Simulation summary

Au₄Ga₃Bi₃ in P3m1 | PET-OMAD-S (machine-learned potential) | elastic constant C44: 4.75 GPa | Poisson's ratio νH in the Hill approximation: 0.443 | speed of sound (longitudinal, polycrystalline): 2.741 km/s | polycrystalline shear wave velocity: 0.875 km/s | Debye temperature derived from elastic moduli: 104.6 K
VPd₂ in Immm, +2% isotropic strain within the (010) plane | MVS | near-Fermi-level density of states (DOS, window half-width ≈ 0.2 eV): 0.851 states/eV per atom | average Fermi velocity: 3.776 10⁵ m/s
MoCr4Al in F-43m, -0.75% uniaxial strain along [110] | DFT-PBEsol | near-Fermi-level density of states (DOS, window half-width ≈ 0.2 eV): 0.622 states/eV per atom | strain-induced change in total energy: 0.641 meV/atom | stress along the uniaxial loading direction (positive for tension): -2.186 GPa
ScY₂Ga₂N₅ in Imm2 | WC | calculated minimum direct energy gap: 1.407 eV
SrMg₂NiF₈ in P2/m, ↑↑ spin arrangement | DFT-r2SCAN | cell volume per atom: 12.8 Å³/atom
C6H6 in Pbca, +2.25% biaxial strain in the (010) plane, other dimensions held | HSE06+D3(BJ) (remark: doubtful: the cell isn't fully relaxed) | calculated band gap Eg: 5.53 eV [experimental value: unstrained C6H6 (Pbca): optical gap 4.7 eV (lowest singlet exciton)]
SrTiNiAs2 in I-4m2 | DFT-r2SCAN | elastic constant C33: 93.04 GPa | elastic constant C44: 22.72 GPa | Poisson's ratio νH in the Hill approximation: 0.314 | speed of sound (longitudinal, polycrystalline): 4.439 km/s | polycrystalline shear wave velocity: 2.310 km/s | Debye temperature derived from elastic moduli: 282.1 K
C₁₆H₈N₂ in P1̄, at a pressure of 1 GPa | HSE06+D3 | calculated band gap Eg: 2.05 eV
C₆H₁₂N₃OP in R3m | MS1 | calculated minimum direct energy gap: 4.851 eV
WPt5 in P-62m | DFT-r2SCAN | near-Fermi-level density of states (DOS, window half-width ≈ 0.2 eV): 1.030 states/eV per atom
CrPt₆Ga in P4/mmm | MACE-MPA-0 (machine-learned potential) | softest optical mode frequency at q = 0 (negative if unstable): 71.54 cm-1
Cr₃Ni in Pm3̄n, +1% isotropic strain within the (001) plane | r2SCAN+rVV10 | reflectivity at 589 nm: 71.20 % | RI at 589 nm: 3.451 | k (589 nm): 5.303 | RI at 193 nm: 0.837 | k (193 nm): 2.402
Mn₃Co₄Ga in I4₁/amd | MACE-MPA-0 (machine-learned potential) | cell volume per atom: 11.9 Å³/atom
Ta₂TiSi₂C₅ in P3m1, 10% unlike-species pairs, P3m1 ordering | DFT-HSE06 (remark: doubtful: it includes the strain energy of another functional's geometry) | configurational energy relative to the ordered P3m1 structure containing 20% unlike pairs: -4.621 meV/atom
Rb2Al2BiAsH2 in Pm | DFT-r2SCAN (remark: doubtful) | harmonic mean of the directional hole effective masses: 0.327 m_e
UO₂Br in Cmcm, uniaxial strain ∥ [100]: +0.8% | HSE06+D3(BJ) | calculated band gap Eg: 2.38 eV
sodium nitride in Pm3̄m | M06-SX | calculated band gap Eg: 0.00 eV
NiCo₃B₂ in Fmm2 | DFT (LDA) | near-Fermi-level density of states (DOS, window half-width ≈ 0.2 eV): 1.274 states/eV per atom | spin polarization ratio near the Fermi energy: -48.34 % | largest local spin magnetic moment μ_spin: 0.707 Bohr magnetons
NbVS₂Se₂ in P3̄m1 | r2SCAN+rVV10 | formation energy: -1.06 eV atom⁻¹
Ta2HfSiC4 in P3m1 | DFT-r2SCAN | near-Fermi-level density of states (DOS, window half-width ≈ 0.2 eV): 0.328 states/eV per atom | GH: 59.11 GPa | polycrystalline Young's modulus (Hill): 160.8 GPa | elastic constant C11: 293.9 GPa | elastic constant C12: 139.9 GPa | elastic constant C13: 169.0 GPa
HfRuI₆ in P3̄1m | DFT (LDA) | elastic constant C33: 54.07 GPa | elastic constant C44: 11.49 GPa | Poisson's ratio νH in the Hill approximation: 0.241
Ca2MnS3 in C2/m, at 4 GPa | DFT-HSE06 | largest local spin magnetic moment μ_spin: 4.392 Bohr magnetons
Lu₅Se₄S in I4/mmm | OFR2 | near-Fermi-level density of states (DOS, window half-width ≈ 0.2 eV): 0.373 states/eV per atom
cadmium metaniobate in Pbcn | DFT-PBEsol | cell volume per atom: 12.4 Å³/atom
YPt₂Zn₃ in P6/mmm | PBEsol+SOC (remark: doubtful) | near-Fermi-level density of states (DOS, window half-width ≈ 0.2 eV): 0.453 states/eV per atom
Zr₂CoNiSi₂ in R3̄m | r2SCAN+rVV10 | near-Fermi-level density of states (DOS, window half-width ≈ 0.2 eV): 0.712 states/eV per atom
MnN₂O₂ in P3̄m1 | DFT-PBEsol | magnetization M: 0.60 Bohr magnetons per atom
SiGe in P6̄m2, +1.5% isotropic strain within the (101̄0) plane | TASK | harmonic mean of the directional hole effective masses: 0.191 m_e
36H-silicon carbide in P3m1, uniaxial strain ∥ [0001]: +1.5% | PET-OMAD-S (machine-learned potential) | cell volume per atom: 10.5 Å³/atom [experimental value: unstrained SiC (P3m1): volume 10.33 Å³/atom (diffraction)]
NbGe in Immm, +1.5% uniaxial strain along [100], other dimensions held | PET-MAD-S 1.6 (machine-learned potential) | strain-induced change in total energy: 1.772 meV/atom | stress along the uniaxial loading direction (positive for tension): 2.140 GPa
NpTeO₅, freestanding sheet | DFT-PBEsol | average in-plane Young's modulus Y2D: 61.25 N/m | largest local spin magnetic moment μ_spin: 0.776 Bohr magnetons
CrMn₂Cu in Fm3̄m | LDA (VWN) (remark: doubtful) | near-Fermi-level density of states (DOS, window half-width ≈ 0.2 eV): 1.022 states/eV per atom | average Fermi velocity: 2.169 10⁵ m/s | spin polarization ratio near the Fermi energy: -5.93 % | largest local spin magnetic moment μ_spin: 2.737 Bohr magnetons